Sb4Se14W7 (P-3) by r²SCAN+D4 → net spin moment 0.00 Bohr magnetons per atom
CuAlGeSiP4 (I-4) by HSE06 → theoretical bandgap 1.09 eV
BeAl4B2O10 (P21/c) by r²SCAN → bulk elastic modulus 238 GPa
CrGe6In14S28 (P-1) by r²SCANh → calculated density 4.44 g/cm3, energy relative to the most stable decomposition products 87 meV atom⁻¹
Al4C5Cd2Ti2V8 (P-3m1) by r²SCAN → theoretical bandgap 0.00 eV
CrSe2 (P-3m1) by r²SCAN → theoretical bandgap 0.00 eV; vs lab value: CrSe2 (1H (trigonal prismatic) monolayer, P63/mmc): band gap = 0.75 eV (monolayer, film, nanostructure, scanning tunneling spectroscopy)
AsGaO4 (I-4) by HSE06 → mean atomic volume 16.8 Å³ per atom; vs lab value: AsGaO4 (P3121): volume = 13.61 Å³/atom (173 K, diffraction)
K2NbO6Ta (Cm) by HSE06 → net spin moment 0.00 Bohr magnetons per atom
CdP2Sn (R3m) by r²SCAN+rVV10 → net spin moment 0.00 Bohr magnetons per atom
GeNbSb (P4/nmm) by r²SCAN → modulus of rigidity 92 GPa, E-modulus 223 GPa
BaInKP2 (Pbcm) by r²SCAN+rVV10 → modulus of rigidity 13 GPa, E-modulus 34 GPa
GeMn4Sn (P4/nmm) by r²SCAN → largest atomic magnetic moment 3.59 Bohr magnetons, magnetization 0.00 T, modulus of the electron spin polarization P(E_F) 0.00 %